Simulation summary

[GFN1-xTB (tight binding)] monoclinic ZrTi2SnS8 (space group C2/m, #12): average volume per atom = 19 Å^3/atom
[HSE06 hybrid DFT] orthorhombic Zr2Ru3PtSi2Ge (space group Amm2, #38): average volume per atom = 15 Å^3/atom
[r2SCAN meta-GGA] dolomite CaMgC2O6, -0.8% strain applied along the [11-20] axis: average volume per atom = 11 Å^3/atom; vs experiment: unstrained CaMgC2O6 (R-3): volume = 10.67 Å³/atom (297 K, diffraction)
[DFT (PBEsol)] orthorhombic VMoN2 (space group Pmma, #51): average volume per atom = 9 Å^3/atom
[PET-OMAD-S (machine-learned potential)] rhombohedral Pb6HgSTe6 (space group R3m, #160): average volume per atom = 31 Å^3/atom
[MACE-MPA-0 (machine-learned potential)] TiCu2Al5 (space group I4/mmm): average volume per atom = 14 Å^3/atom
[PET-MAD-S 1.6 (machine-learned potential)] orthorhombic Al4B3P7 (space group Imm2, #44): average volume per atom = 16 Å^3/atom
[r2SCAN meta-GGA] Cs2MgCdAg2S4 (space group C222): average volume per atom = 28 Å^3/atom
[SevenNet-l3i5 (machine-learned potential)] cubic Sr4Al6O12S (space group I-43m, #217): average volume per atom = 18 Å^3/atom
[PET-MAD-S 1.6 (machine-learned potential)] Ga7As3Sb4 (space group R3): average volume per atom = 26 Å^3/atom
[PET-OMat-S (machine-learned potential)] L12 TiIr3 (space group Pm-3m): average volume per atom = 15 Å^3/atom; vs experiment: volume = 14.21 Å³/atom (diffraction)
[HSE06 hybrid DFT] Cs2Cd2AsBi (space group P4mm): average volume per atom = 36 Å^3/atom
[DFT (PBEsol)] tetragonal ordered In0.5Ga0.5As0.25Sb0.75 (space group P4mm, #99): average volume per atom = 25 Å^3/atom
[r2SCAN meta-GGA] orthorhombic NbCoNi (space group Cmcm, #63): average volume per atom = 13 Å^3/atom
[MS0] Nb5CoSi2 (space group P-4m2): average volume per atom = 15 Å^3/atom
[rSCAN] TaN (space group P63/mmc): average volume per atom = 11 Å^3/atom; vs experiment: TaN (P6/mmm): volume = 11.31 Å³/atom (diffraction)
[HSE06 hybrid DFT] rhombohedral Sc6C3N2 (space group R-3m, #166): average volume per atom = 15 Å^3/atom
[optPBE-vdW] cubic ZnO (space group Pm-3m, #221): average volume per atom = 10 Å^3/atom; vs experiment: ZnO (P63mc): volume = 11.80 Å³/atom (diffraction)
[WC] 9R-ZnS: average volume per atom = 20 Å^3/atom; vs experiment: ZnS (10-layer polytype, P63mc): volume = 19.76 Å³/atom (diffraction)
[SevenNet-0 (machine-learned potential)] orthorhombic VTe (space group Cmcm, #63) (remark: doubtful: it relaxed to a cell whose proportions differ from the given one's by over 8%): average volume per atom = 22 Å^3/atom; vs experiment: VTe (P63/mmc): volume = 20.61 Å³/atom (diffraction)
[r2SCAN meta-GGA] tetragonal BaPbTiNbO6 (space group I4/mmm, #139), at 3 gigapascals: average volume per atom = 13 Å^3/atom
[DFT (PBEsol)] LaZnHfAs3 (space group P21/m): average volume per atom = 22 Å^3/atom
[DFT (PBEsol)] hexagonal ordered Cu5Al0.5In0.5 (space group P-62m, #189), (0001)-plane biaxial strain: +1%: average volume per atom = 12 Å^3/atom
[DFT (PBEsol)] Ba3YZn4 (space group P4/mmm): average volume per atom = 29 Å^3/atom
[r2SCAN meta-GGA] monoclinic Sr2SnH8 (space group C2/m, #12), (001)-plane biaxial strain: +1%: average volume per atom = 15 Å^3/atom
[PET-OMat-S (machine-learned potential)] monoclinic Cu2HgZrS2Te2 (space group C2, #5): average volume per atom = 26 Å^3/atom
[SevenNet-0 (machine-learned potential)] tetragonal ordered Zr0.5Ti0.5PtPd2 (space group P4/mmm, #123): average volume per atom = 16 Å^3/atom
[OFR2] rhombohedral Y3C (space group R-3m, #166), at 1.5 gigapascals: average volume per atom = 24 Å^3/atom
[PET-OMat-S+D3(BJ) (machine-learned potential)] rhombohedral RbK2Cu3P2 (space group R-3m, #166), +2.25% strain applied along the [11-20] axis: average volume per atom = 23 Å^3/atom
[rigid-ion Morse (force field)] ilmenite MgSnO3: average volume per atom = 11 Å^3/atom
[DFT (PBEsol)] tetragonal Hf2Sn (space group I4/mmm, #139), (001)-plane biaxial strain: -1.5%: average volume per atom = 21 Å^3/atom
[DFT (PBEsol)] C11b MoGe2, (100)-plane biaxial strain: +1.2%: average volume per atom = 15 Å^3/atom; vs experiment: unstrained MoGe2 (Pnma): volume = 15.65 Å³/atom (diffraction)